Simulation summary

Q: What does r2SCAN+U give for Mn2HF3 (space group P2/m)?
A: The bulk elastic modulus is 80 GPa.

Task: estimate the DFT-r2SCAN result for trigonal Ca2Th4P5 (space group P-3m1, no. 164).
Answer: enthalpy of formation -1.55 eV per atom

Experiment gives SnSe (Pnma) a thermal conductivity of 0.99 W/(m K) (polycrystal, 295 K, less the electrons' part, laser flash).
Q: What does Boltzmann equation in r2SCAN+rVV10 give for alpha-SnSe (space group Pnma)?
A: The off-diagonal fraction κ_OD/κ_L at 300 K (BTE, r2SCAN) is 4.09 %, the κ_L,max/κ_L,min (r2SCAN+vdW, 300 K) is 3.1, the smallest principal value of the lattice thermal conductivity tensor at 300 K from the Boltzmann transport equation with r²SCAN is 0.94 W m-1 K-1, the mean phonon Γ/ω (r2SCAN+vdW, 300 K) is 1.8 % and the directionally averaged lattice thermal conductivity κ_L at 300 K from the r2SCAN phonon BTE is 1.75 W m-1 K-1.

Q: What does r2SCAN, Reuss's bound at 300 K give for rhombohedral LaOF (space group R-3m)?
A: The Reuss bulk modulus K_R at 300 K (r2SCAN) is 111.8 GPa.

Q: What does DFT-r2SCAN give for the (100) surface of CaV2O6 (space group Pmn21)?
A: The surface formation energy is 0.53 J/m^2.

Q: What does r2SCAN+rVV10 give for rhombohedral TlScSe2 (space group R-3m, no. 166) (temperature: 300)?
A: The lattice thermal conductivity along [001] at 300 K obtained by solving the BTE with r2SCAN force constants is 1.38 W m-1 K-1.

Experimentally, SnO2 (P42/mnm) has a band gap of 3.7 eV (n-type) and a band gap of 3.8 eV (rutile, powder, UV-vis-NIR diffuse reflectance).
Q: What does DFT-HSE06 give for rutile SnO2 (space group P42/mnm)?
A: The theoretical lowest direct bandgap is 2.84 eV and the theoretical SOC-corrected band gap is 2.85 eV.

Q: What does HSE06 with spin-orbit coupling give for rhombohedral Hg3Mo8Se16 (space group R3m, no. 160)?
A: The theoretical bandgap is 1.35 eV.

Q: What does phonons alone in r2SCAN, at 300 K give for cubic V6IrSi (space group Pm-3, no. 200)?
A: The electron mean free path λ at 300 K (r2SCAN) is 1.6 nm.

Task: estimate the DFT-r2SCAN result for monoclinic Cu2ZnGeO4 (space group P2/m, no. 10) (temperature: 300).
Answer: lattice thermal conductivity along [001] at 300 K obtained by solving the BTE with r2SCAN force constants 19.36 W m-1 K-1

Q: What does r2SCAN+U give for triclinic Cr2TiV2O10 (space group P-1, no. 2)?
A: The net magnetization is 0.20 μB/atom.

Q: What does DFT-r2SCAN give for orthorhombic ZnSb2 (space group Pna2_1, no. 33)?
A: The bulk elastic modulus is 44 GPa.

Q: What does DFT-PBEsol give for GaCr12N6 (space group R-3)?
A: The net magnetization is 0.00 μB/atom.

Q: What does r2SCAN+rVV10 give for rhombohedral TlLaSe2 (space group R-3m, no. 166)?
A: The volumetric mass density is 6.57 g/cc, the decomposition energy (negative if stable) is -4 meV/atom and the cohesive energy is 4.64 eV per atom.

Q: What does DFT-r2SCAN give for tetragonal copper(I) vanadate (space group I-42m, no. 121)?
A: The average volume per atom is 11.5 Å3/atom.

Measurements on VO(OH) (montroseite, Pnma) find a density of 4 g/cm³.
Q: What does r2SCAN+U give for monoclinic vanadium(III) oxyhydroxide (space group Pc, no. 7)?
A: The volumetric mass density is 4.19 g/cc and the decomposition energy (negative if stable) is 13 meV/atom.